{"compound": "orthorhombic TaRh2", "space_group": "No. 63", "system": "-3.6% biaxial strain in the (010) plane", "method": "HSE06", "frequency of the lowest Γ-point optical mode (negative values denote imaginary frequencies) [cm-1]": 94.04}
{"compound": "tetragonal CrZnAl2", "space_group": "No. 119", "system": "on the lattice of WZnAl2", "method": "r2SCAN", "computed bandgap [eV]": 0.00}
{"compound": "orthorhombic Y2AuGe", "space_group": "No. 38", "method": "HSE06", "frequency of the lowest Γ-point optical mode (negative values denote imaginary frequencies) [cm-1]": 87.21}
{"compound": "L12 Mn3Ge", "space_group": "Pm-3m", "system": "+1% biaxial strain in the (001) plane", "method": "HSEsol", "remark": "doubtful; without LO-TO splitting", "highest Γ-point phonon frequency [cm-1]": 229}
{"compound": "orthorhombic BaAsF", "space_group": "No. 63", "method": "HSE06", "average volume per atom [Å³ per atom]": 24.3}
{"compound": "cubic K2HfTeO6", "space_group": "No. 225", "method": "PBEsol", "computed bandgap [eV]": 2.37}
{"compound": "cubic ScOF (scandium oxyfluoride)", "space_group": "No. 216", "method": "r2SCAN", "average volume per atom [Å³ per atom]": 10.8, "measured": "ScOF (P21/c): volume 11.46 Å³/atom (diffraction)"}
{"compound": "rhombohedral PtTe", "space_group": "No. 166", "system": "+1.2% uniaxial strain along [1-100]", "method": "N12-SX", "computed bandgap [eV]": 0.00, "measured": "unstrained PtTe (R-3m): band gap 0 eV (a metal, no gap)"}
{"compound": "tetragonal GaAlN2", "space_group": "No. 123", "method": "r2SCAN", "remark": "without LO-TO splitting", "highest Γ-point phonon frequency [cm-1]": 675}
{"compound": "rhombohedral WCl6 (tungsten hexachloride)", "space_group": "No. 148", "system": "at 4 GPa", "method": "HSE06+D3", "computed bandgap [eV]": 2.36}
{"compound": "hexagonal Hf2AlO", "space_group": "No. 194", "method": "MACE-MPA-0 (machine-learned potential)", "remark": "without LO-TO splitting", "highest Γ-point phonon frequency [cm-1]": 325}
{"compound": "VPdGa2", "space_group": "P4/mmm", "method": "LDA", "DOS near EF (about ±0.2 eV) [states/eV per atom]": 0.570, "mean carrier speed at the Fermi energy [10⁵ m/s]": 3.665}
{"compound": "Fr2MoOBr5", "space_group": "I4mm", "method": "HSE06", "ρ_calc [g/cm³]": 4.683, "avg. NN distance rNN [angstrom]": 2.681, "cell length a [angstrom]": 7.821, "cell parameter along the c axis [angstrom]": 11.10, "average distance from the Br site to its first coordination shell [angstrom]": 2.597}
{"compound": "ZrRuIrSi2", "space_group": "I-4m2", "method": "r2SCAN", "E_f [eV/atom]": -0.95}
{"compound": "orthorhombic Ti2SnGeO8", "space_group": "No. 65", "method": "PET-OMAD-S (machine-learned potential)", "G_Hill [GPa]": 96.12, "Hill-averaged Young's modulus [GPa]": 249.7, "Hill-averaged Poisson ratio": 0.299, "speed of sound (longitudinal, polycrystalline) [km/s]": 7.847, "shear sound speed (polycrystalline) [km/s]": 4.204, "Debye temperature ΘD from the average sound velocity [K]": 637.1}
{"compound": "hexagonal LiCu6Ge", "space_group": "No. 187", "system": "on the lattice of PdCu6Ge", "method": "PBEsol", "electrical resistivity at 300 K [μΩ cm]": 9.8}
{"compound": "Mg4TeSe3", "space_group": "Pm-3m", "system": "-2% biaxial strain in the (111) plane", "method": "LDA", "computed bandgap [eV]": 1.02}
{"compound": "KTaO3", "space_group": "Pm-3m", "system": "+1% uniaxial strain along [111]", "method": "PBEsol", "total energy per atom referenced to zero strain [meV per atom]": 1.005, "axial stress under uniaxial loading (tensile positive) [GPa]": 2.548}
{"compound": "hexagonal GeSiC2", "space_group": "No. 187", "system": "-1% uniaxial strain along [11-20]", "method": "r²SCAN+D3(BJ)", "remark": "without LO-TO splitting", "highest Γ-point phonon frequency [cm-1]": 953}
{"compound": "LiYPtSi", "space_group": "F-43m", "method": "LDA", "computed direct band gap [eV]": 1.544}
{"compound": "rhombohedral Fe3Ag3O4", "space_group": "No. 166", "method": "r2SCAN", "remark": "not the ground state", "ρ_calc [g/cm³]": 5.860, "avg. NN distance rNN [angstrom]": 1.948, "cell length a [angstrom]": 6.182, "cell parameter along the c axis [angstrom]": 14.26, "mean distance d_avg of the 2 nearest atoms from the Fe site [angstrom]": 1.855}
{"compound": "tetragonal MgB2GeN4", "space_group": "No. 121", "system": "at 4 GPa", "method": "r2SCAN", "frequency of the lowest Γ-point optical mode (negative values denote imaginary frequencies) [cm-1]": 326.2, "orientationally averaged electronic relative permittivity εr,∞": 4.992, "n_avg (long-wavelength limit, mean over directions)": 2.234, "ne − no": 0.097}
{"compound": "cubic ScCdNi4", "space_group": "No. 216", "system": "+2% uniaxial strain along [001], other dimensions held", "method": "PBEsol", "frequency of the lowest Γ-point optical mode (negative values denote imaginary frequencies) [cm-1]": 127.6}
{"compound": "Ca2Pt3Au3Al4", "space_group": "Cmmm", "method": "LDA", "remark": "doubtful: it includes the strain energy of another functional's geometry", "energy relative to the composition-weighted average of CaPt3Al2 and CaAu3Al2 in their P6/mmm forms [meV per atom]": 22.52}
{"compound": "trigonal CsKLiInCl6", "space_group": "No. 156", "method": "r²SCAN+D3(BJ)-ATM", "orientationally averaged electronic relative permittivity εr,∞": 2.728, "n_avg (long-wavelength limit, mean over directions)": 1.652, "ne − no": 0.005}
{"compound": "bct Si", "space_group": "I4/mmm", "system": "+0.75% uniaxial strain along [001]", "method": "r2SCAN", "total energy per atom referenced to zero strain [meV per atom]": 0.671, "axial stress under uniaxial loading (tensile positive) [GPa]": 1.349}
{"compound": "trigonal LaAlGe2", "space_group": "No. 164", "method": "LDA", "average volume per atom [Å³ per atom]": 21.9}
{"compound": "cubic Li2PtSb", "space_group": "No. 216", "method": "HSE06", "E_f [eV/atom]": -0.79}
{"compound": "tetragonal Li2ClBr", "space_group": "No. 115", "system": "at 2 GPa", "method": "r2SCAN", "frequency of the lowest Γ-point optical mode (negative values denote imaginary frequencies) [cm-1]": 86.19, "orientationally averaged electronic relative permittivity εr,∞": 2.618, "n_avg (long-wavelength limit, mean over directions)": 1.618, "ne − no": -0.001}
{"compound": "monoclinic Rb2LiTlI4", "space_group": "No. 10", "method": "PBEsol", "conduction-band effective mass [m0]": 0.50}
{"compound": "Pb3Sn2S3Se2", "space_group": "R3m", "system": "at 2 GPa", "method": "PBEsol", "frequency of the lowest Γ-point optical mode (negative values denote imaginary frequencies) [cm-1]": 37.79}
{"compound": "orthorhombic Ga5PAs2Sb2", "space_group": "No. 44", "method": "optPBE-vdW", "average volume per atom [Å³ per atom]": 25.9}